| Crystal | Symmetry | Theory | Mean atomic volume [A^3/atom] | measured |
|---|---|---|---|---|
| rhombohedral As2Te2Se | #166 | HSE06+D3 | 27 | - |
| monoclinic FeMn8Ge7N16 | #3 | DFT (r2SCAN) | 12 | - |
| rhombohedral Bi2Te2Se | #166 | HSE06+D3 | 31 | - |
| trigonal Li9O4 | #162 | DFT (r2SCAN) | 9 | - |
| orthorhombic PtPdOs2Zr2Hf2Sb4 | #25 | DFT (r2SCAN) | 21 | - |
| trigonal Fe2YLuLi2H12 | #156 | DFT (r2SCAN) | 8 | - |
| orthorhombic IrAlMgS4 | #74 | DFT (r2SCAN) | 18 | - |
| rhombohedral GeAsTe3 | #160 | r2SCAN+rVV10 | 28 | - |
| SiO2 | Ibam | DFT (r2SCAN) | 14 | SiO2 (P3121): volume 12.58 Å³/atom (diffraction) |
| rhombohedral ScSbSe3 | #160 | vdW-DF-cx | 25 | - |
| monoclinic V2ScAgTe4 | #11 | DFT (r2SCAN) | 26 | - |
| rock-salt niobium monocarbide | - | DFT (r2SCAN) | 11 | volume 11.16 Å³/atom (diffraction) |
| Cu2MnTi2O8 | C2 | r2SCAN+U | 11 | - |
| tetragonal ordered MgGe0.5Si0.5As2 | #82 | r2SCAN+rVV10 | 24 | - |
| monoclinic ThTeSe2 | #6 | vdW-DF-cx | 30 | - |
| rhombohedral ordered Sn0.75Ge0.25S | #146 | r2SCANh | 25 | - |